DFT results

Q: What does PBEsol give for tetragonal Ag4Nb (I4/m) (on the lattice of NbPd4)?
A: The lowest ω_opt(Γ) (< 0 if imaginary) is 145.8 cm-1.

Task: estimate the GFN1-xTB (tight binding) result for open-framework silicon (Si24) (+2.25% shear strain between [010] and [001]).
Answer: lowest ω_opt(Γ) (< 0 if imaginary) 46.60 cm-1

Q: What does PBEsol give for tetragonal NiRh2Ti (P4/mmm)?
A: The lowest ω_opt(Γ) (< 0 if imaginary) is 175.8 cm-1.

Q: What does r2SCAN give for tetragonal C2CrMoTaV (P4mm)?
A: The lowest ω_opt(Γ) (< 0 if imaginary) is 145.8 cm-1.

Q: What does PBEsol give for rhombohedral AuInO2 (R-3m)?
A: The lowest ω_opt(Γ) (< 0 if imaginary) is 95.91 cm-1.

Task: estimate the PBEsol result for tetragonal InWZr2 (P4/mmm).
Answer: lowest ω_opt(Γ) (< 0 if imaginary) 119.5 cm-1

Q: What does r2SCAN give for rhombohedral CdHgSTe (R3m)?
A: The lowest ω_opt(Γ) (< 0 if imaginary) is 21.11 cm-1.

Task: estimate the r²SCAN+D3(BJ) result for monoclinic BiI2SbTe2 (Pm).
Answer: lowest ω_opt(Γ) (< 0 if imaginary) 45.18 cm-1

Q: What does PBEsol give for tetragonal Mg6NiPd4Pt (I4/mmm) (-1.6% uniaxial strain along [001])?
A: The lowest ω_opt(Γ) (< 0 if imaginary) is 83.58 cm-1.

Q: What does HISS give for cubic BCo3Sc (Pm-3m) (remark: doubtful)?
A: The lowest ω_opt(Γ) (< 0 if imaginary) is 114.2 cm-1.

Q: What does r2SCAN give for ZnGeO3 (P-1) (on the lattice of ZnTiO3)?
A: The lowest ω_opt(Γ) (< 0 if imaginary) is 86.76 cm-1, the mean clamped-ion dielectric constant is 3.227 and the zero-frequency electronic refractive index (directional average) is 1.796.

Task: estimate the r2SCAN result for tetragonal PtY2Zn (P4/mmm).
Answer: lowest ω_opt(Γ) (< 0 if imaginary) 85.84 cm-1

Q: What does HSE03 give for cubic CaCu4In (F-43m) (-1.5% uniaxial strain along [001])?
A: The lowest ω_opt(Γ) (< 0 if imaginary) is 98.40 cm-1.

Q: What does PBEsol give for SrYScTe4 (P2/m) (+0.8% biaxial strain in the (001) plane)?
A: The lowest ω_opt(Γ) (< 0 if imaginary) is 45.16 cm-1.

Q: What does HSE06 give for CdAl2Te2Se2 (C2)?
A: The lowest ω_opt(Γ) (< 0 if imaginary) is 54.00 cm-1.

Q: What does PBEsol give for BAl4Sb5 (I-4)?
A: The lowest ω_opt(Γ) (< 0 if imaginary) is 77.39 cm-1, the mean clamped-ion dielectric constant is 12.97 and the zero-frequency electronic refractive index (directional average) is 3.602.

Q: What does optPBE-vdW give for monoclinic Br4K2Pb (C2/m) (remark: doubtful: it relaxed to a cell whose proportions differ from the given one's by over 8%)?
A: The lowest ω_opt(Γ) (< 0 if imaginary) is 39.73 cm-1.

Q: What does r2SCAN give for alpha-AuTi (+2.25% shear strain between [110] and [001])?
A: The lowest ω_opt(Γ) (< 0 if imaginary) is 99.33 cm-1.

Q: What does PBEsol give for tetragonal AgMg4Sc (P4/mmm)?
A: The lowest ω_opt(Γ) (< 0 if imaginary) is 82.31 cm-1.

Task: estimate the MACE-MPA-0 (machine-learned potential) result for orthorhombic AlCo5Ta2 (C222) (+2.4% uniaxial strain along [100]).
Answer: lowest ω_opt(Γ) (< 0 if imaginary) 70.01 cm-1

Q: What does PBEsol give for orthorhombic AsCdSbSr2 (Cmc21) (+1.5% biaxial strain in the (010) plane)?
A: The lowest ω_opt(Γ) (< 0 if imaginary) is 48.99 cm-1.

Task: estimate the PBEsol result for rhombohedral Ca2S5Zn3 (R3m).
Answer: lowest ω_opt(Γ) (< 0 if imaginary) -36.96 cm-1, mean clamped-ion dielectric constant 5.195 and zero-frequency electronic refractive index (directional average) 2.279

Q: What does r2SCAN give for rhombohedral Ge7Si3 (R3m) (+2% biaxial strain in the (0001) plane, other dimensions held)?
A: The lowest ω_opt(Γ) (< 0 if imaginary) is 52.19 cm-1.

Q: What does vdW-DF-cx give for K4TeSe (P4/mmm)?
A: The lowest ω_opt(Γ) (< 0 if imaginary) is 65.23 cm-1.

Q: What does r²SCAN+D3(BJ)-ATM give for Li2O (P42/mnm) (-3.6% biaxial strain in the (110) plane)?
A: The lowest ω_opt(Γ) (< 0 if imaginary) is 99.11 cm-1, the mean clamped-ion dielectric constant is 2.813 and the zero-frequency electronic refractive index (directional average) is 1.677.
Measurements on unstrained Li2O (Fm-3m) find an electronic permittivity of 2.68 (infrared reflectivity). Measurements on unstrained Li2O (antifluorite (C1), Fm-3m) find a refractive index of 1.644 (at 589 nm).

Q: What does r2SCAN give for monoclinic Cd2CsKPo2S (Cm) (+2.4% biaxial strain in the (001) plane)?
A: The lowest ω_opt(Γ) (< 0 if imaginary) is 40.48 cm-1.

Task: estimate the r2SCAN result for orthorhombic Ge5Si3 (Amm2).
Answer: lowest ω_opt(Γ) (< 0 if imaginary) 72.61 cm-1

Q: What does HSEsol give for trigonal AlAs2B3P2 (P3m1)?
A: The lowest ω_opt(Γ) (< 0 if imaginary) is 70.17 cm-1.

Q: What does PBEsol give for tetragonal Au2Cu3 (I4/mmm) (at 6 GPa)?
A: The lowest ω_opt(Γ) (< 0 if imaginary) is 89.63 cm-1.

Q: What does r2SCAN give for trigonal AlAs2Ga3N2 (P3m1)?
A: The lowest ω_opt(Γ) (< 0 if imaginary) is 52.35 cm-1.

Q: What does r2SCAN give for Rb2CaCl4 (I4/mmm)?
A: The lowest ω_opt(Γ) (< 0 if imaginary) is 25.09 cm-1, the mean clamped-ion dielectric constant is 2.364, the zero-frequency electronic refractive index (directional average) is 1.538 and the n_e − n_o is 0.000.

Q: What does HSE06 give for orthorhombic Ni6SbTa (Cmmm)?
A: The lowest ω_opt(Γ) (< 0 if imaginary) is 90.66 cm-1.